We ran r2SCAN on a Ni-for-Ag substitution in intermetallic AuAg2In in I4/mmm, no. 139 (1 out of 18) and found that its length of lattice vector a is 4.112 Å, its c-axis length is 8.575 Å, its doped-site bond distance d_avg, averaged over the 12 nearest neighbours is 2.885 Å and its volumetric strain based on volume per atom is -1.168 %.
When Pb substituting for Ga (site 1 of 3) in La2Pt3InGa4 in C222 (1 in 12) is calculated with r2SCAN, the length of lattice vector a is 6.205 Å, the lattice constant b is 6.197 Å, the c-axis length is 10.76 Å, the doped-site bond distance d_avg, averaged over the 4 nearest neighbours is 2.730 Å and the volumetric strain based on volume per atom is 1.907 %.
When Sc substituting for Ti (site 3 of 3) in Ti3CrAl2C2 in P3m1 (1 in 12) is calculated with r2SCAN, the length of lattice vector a is 3.013 Å, the c-axis length is 13.47 Å, the doped-site bond distance d_avg, averaged over the 3 nearest neighbours is 2.217 Å and the volumetric strain based on volume per atom is 1.585 %.
We ran r2SCAN on a Pb-for-Au substitution in intermetallic Ca2AuAg in Fm-3m, no. 225 (1 out of 8) and found that its length of lattice vector a is 7.313 Å, its doped-site bond distance d_avg, averaged over the 8 nearest neighbours is 3.246 Å and its volumetric strain based on volume per atom is 1.613 %.
We ran r2SCAN on the platinum silicide Pt2Si3 in P63/mmc, no. 194 and found that its length of lattice vector a is 3.910 Å, its c-axis length is 12.02 Å, its ρ_calc is 9.904 g/cm^3, its mean nearest-neighbor separation is 2.463 Å and its shortest interatomic distance is 2.420 Å. As measured, Pt2Si3 (P63/mmc) has a = 3.841, c = 11.924 Å (film, X-ray diffraction).
When Cd substituting for In (site 3 of 3) in In6AlPSb6 in P1 (1 in 12) is calculated with PBEsol, the length of lattice vector a is 6.345 Å, the lattice constant b is 7.784 Å, the c-axis length is 10.04 Å, the doped-site bond distance d_avg, averaged over the 4 nearest neighbours is 2.770 Å and the volumetric strain based on volume per atom is -0.807 %.
We ran r2SCAN on intermetallic AuCu2Zn in Pmmm, no. 47 and found that its length of lattice vector a is 2.763 Å, its lattice constant b is 3.580 Å and its c-axis length is 5.484 Å.
We ran HSE06 on the rubidium rhenium chloride Rb2ReCl6 in Fm-3m, no. 225 (remark: not the ground state) and found that its length of lattice vector a is 10.21 Å, its ρ_calc is 3.557 g/cm^3, its mean nearest-neighbor separation is 2.639 Å and its shortest interatomic distance is 2.360 Å. Experiment gives Rb2ReCl6 (Fm-3m) a = 9.868 Å (5 K, powder X-ray diffraction).
We ran r2SCAN on Ge substituting for P in Al2BP2As in I-4m2 (1 in 18) and found that its length of lattice vector a is 3.654 Å, its c-axis length is 16.35 Å, its doped-site bond distance d_avg, averaged over the 4 nearest neighbours is 2.305 Å and its volumetric strain based on volume per atom is 0.408 %.
We ran r2SCAN on Ga substituting for Sn in SnGe5SeTe5 in Pm (1 in 4) and found that its length of lattice vector a is 7.835 Å, its lattice constant b is 4.179 Å, its c-axis length is 10.27 Å, its doped-site bond distance d_avg, averaged over the 6 nearest neighbours is 3.050 Å and its volumetric strain based on volume per atom is -1.283 %.
We ran r2SCAN on a Fe-for-Ni substitution (site 3 of 3) in calcium iridium nickel antimonide Ca2IrNi4Sb3 in C222, no. 21 (1 out of 12) and found that its length of lattice vector a is 5.992 Å, its lattice constant b is 5.966 Å, its c-axis length is 10.40 Å, its doped-site bond distance d_avg, averaged over the 5 nearest neighbours is 2.509 Å and its volumetric strain based on volume per atom is 1.012 %.
We ran r2SCAN on a Hf-for-Al substitution in cubic aluminium nitride in F-43m, no. 216 (with 6.25% hafnium) and found that its length of lattice vector a is 4.407 Å, its doped-site bond distance d_avg, averaged over the 4 nearest neighbours is 2.044 Å and its volumetric strain based on volume per atom is 2.538 %.
When Al substituting for Pt (next to 3 Pt and 3 Te) in mitrofanovite Pt3Te4 in R-3m (1 in 12) is calculated with r2SCAN, the length of lattice vector a is 4.026 Å, the c-axis length is 36.78 Å, the doped-site bond distance d_avg, averaged over the 6 nearest neighbours is 2.693 Å and the volumetric strain based on volume per atom is 0.403 %.
We ran PBEsol on intermetallic Co5Pd4Ni3 in Cm, no. 8 and found that its length of lattice vector a is 13.27 Å, its lattice constant b is 2.598 Å and its c-axis length is 9.494 Å.
When the scandium nickel fluoride ScNiF5 in C2/c, no. 15 is calculated with r2SCAN (remark: not the ground state), the length of lattice vector a is 8.566 Å, the lattice constant b is 6.356 Å and the c-axis length is 7.164 Å.
We ran r2SCAN on the calcium zinc silicide CaZnSi in P63/mmc, no. 194 and found that its length of lattice vector a is 4.195 Å and its c-axis length is 8.283 Å.
When a Ge-for-Zn substitution in zinc orthosilicate in I-42d, no. 122 (1 out of 8) is calculated with r2SCAN, the length of lattice vector a is 7.122 Å, the c-axis length is 6.408 Å, the doped-site bond distance d_avg, averaged over the 4 nearest neighbours is 2.152 Å and the volumetric strain based on volume per atom is 2.602 %.
We ran r2SCAN on B11 TiAu and found that its length of lattice vector a is 3.326 Å and its c-axis length is 6.087 Å. As measured, TiAu (P4/nmm) has a = 3.335, c = 6.028 Å.
When a Cd-for-In substitution (site 4 of 4) in In2BAs3 in P3m1, no. 156 (1 out of 16) is calculated with r2SCAN, the length of lattice vector a is 4.006 Å, the c-axis length is 20.18 Å, the doped-site bond distance d_avg, averaged over the 4 nearest neighbours is 2.569 Å and the volumetric strain based on volume per atom is -0.610 %.
We ran r2SCAN on a Co-for-Cu substitution in calcium nickel copper boride CaNi3CuB in P6/mmm, no. 191 (1 out of 6) and found that its length of lattice vector a is 5.057 Å, its c-axis length is 6.757 Å, its doped-site bond distance d_avg, averaged over the 6 nearest neighbours is 2.470 Å and its volumetric strain based on volume per atom is -0.079 %.
When Bi substituting for Rh in ZnRhF6 in R-3 (1 in 4) is calculated with r2SCAN, the length of lattice vector a is 5.031 Å, the c-axis length is 14.21 Å, the doped-site bond distance d_avg, averaged over the 6 nearest neighbours is 2.228 Å and the volumetric strain based on volume per atom is 6.229 %.
When TiWCu in P4/nmm is calculated with r2SCAN, the length of lattice vector a is 3.146 Å, the c-axis length is 8.835 Å, the ρ_calc is 11.21 g/cm^3, the mean nearest-neighbor separation is 2.630 Å and the average distance from W to its 14 nearest neighbors is 2.896 Å.
We ran r2SCAN on a Hg-for-Zn substitution in magnesium silver zinc selenide MgAgZn2Se4 in I-42m, no. 121 (1 out of 8) and found that its length of lattice vector a is 5.699 Å, its c-axis length is 12.22 Å, its doped-site bond distance d_avg, averaged over the 4 nearest neighbours is 2.637 Å and its volumetric strain based on volume per atom is 1.667 %.
We ran r2SCAN on Sb substituting for Te (next to 4 Zn) in HgZn2S2Te in P3m1 (1 in 8) and found that its length of lattice vector a is 4.060 Å, its c-axis length is 20.50 Å, its doped-site bond distance d_avg, averaged over the 4 nearest neighbours is 2.551 Å and its volumetric strain based on volume per atom is -0.298 %.